First-principles data

At the DFT-PBEsol level, monoclinic In2GaAl3N6 (space group Cm) (+0.75% equibiaxial strain in (001)) shows a V/N of 12.2 Å3/atom.
Experimentally, BaZr0.5Sn0.5O3 (alloy, Pm-3m) has a band gap of 4.2 eV (UV-vis diffuse reflectance at room temperature). According to DFT (LDA), tetragonal Ba2ZrSnO6 (space group P4/mmm) has a calculated smallest valence-to-conduction band gap at the same k-point of 2.895 eV.
As measured, unstrained Ga2O3 (β, C2/m) has a smallest direct gap of 4.9 eV (ARPES). At the DFT-PBEsol level, beta-Ga2O3 (space group C2/m) (+1.12% shear strain between [001] and [010]) shows a calculated smallest valence-to-conduction band gap at the same k-point of 2.233 eV.
According to MACE-MPA-0 (machine-learned potential), cubic K2SnBr6 (at 2 gigapascals) has a V/N of 31.2 Å3/atom.
At the DFT-PBE level, WP (space group P63/mmc) (at 10 GPa) shows a D(E) averaged from about 0.2 eV below to about 0.2 eV above EF of 0.369 states/eV per atom and a relative enthalpy ΔH (vs. WC-type) of 67.60 meV/atom.
At the DFT-PBE level, monoclinic MgHfSi2O7 (space group C2) (under uniaxial strain of +1.5% in the [010] direction) shows a maximum distance from Hf to its first-shell neighbors of 2.139 Å and an average Poisson strain of -0.462 %.
In the lab, InN (P63mc) shows a band gap of 0.7 eV (approximate). According to DFT-PBE, wurtzite InN (space group P63mc) has a calculated band gap of 0.00 eV.
According to r²SCAN+rVV10, Li2TlAl (space group Fm-3m) (remark: doubtful; without LO-TO splitting) has a top zone-centre optical mode of 330 cm-1.